Compound	Symmetry	Case	Method	v_t (polycrystal) [km s⁻¹]	Debye temperature from elastic wave velocities [K]	measured
Si	Ia-3	-	r2SCAN	5.485	680.8	Debye temperature = 517 K (polycrystal, calorimetric, low-temperature heat capacity); Si (Fd-3m): transverse speed of sound = 5.34 km/s
B3NP2	P3m1	-	PBEsol	7.058	1086	-
HfGeO4	Cmmm	-	PBE	3.772	557.6	-
Zn2CdMg2S5	Imm2	-	PBEsol	2.561	307.8	-
Zn3CdO4	Amm2	-	WC	2.115	301.8	-
NbRuPb2O6	P4/mbm	-	MACE-MPA-0 (machine-learned potential)	2.411	338.9	-
SiGe	Pmma	-	r2SCAN	4.015	475.6	-
orthorhombic NaOH	-	-	AM05	2.826	419.6	-
TiSiO4	Cmmm	-	PBE	5.910	926.4	-
GaLiS2	Pca21	-	PET-OMAD-S+D3(BJ) (machine-learned potential)	2.618	325.1	-
FePI	Pmn21	-	PBEsol	3.233	411.3	-
VBe3O4	Pm-3m	-	PBEsol	5.189	889.6	-
ZnMg3O4	Pm-3m	-	PBE	4.899	756.0	-
ZrSi3O8	P2/m	-	r2SCAN	6.029	958.5	-
Na3F2Cl	C2/m	-	PET-MAD-S 1.6 (machine-learned potential)	2.564	342.6	-
Al4PAs3	R3m	-	PBEsol	3.476	409.3	-
CuPt-ordered InGaSb2	R3m	-	SevenNet-l3i5 (machine-learned potential)	1.650	170.6	-
fcc Sc	-	-	PBEsol	2.808	325.7	Sc (P63/mmc): transverse speed of sound = 3.07 km/s; Sc (phase not stated): Debye temperature = 360 K (low temperature limit)
GaAlPSb	Pmm2	-	PBE	2.980	335.9	-
ZnSnTe2	Cm	-	PBEsol	1.755	193.5	-
Al4P2AsSb	P-42m	-	LDA	3.540	415.1	-
zinc-blende CuCl	-	input structure in space group R3m	PBEsol+D3(BJ)	1.071	138.1	transverse speed of sound = 1.456 km/s (zincblende, Hill average from single-crystal stiffnesses, ultrasonic pulse), Debye temperature = 179 K
AgHf2	Cmmm	-	SevenNet-l3i5 (machine-learned potential)	1.338	164.9	-
Al5P2As3	R3m	-	PBE+D3(BJ)	3.713	439.8	-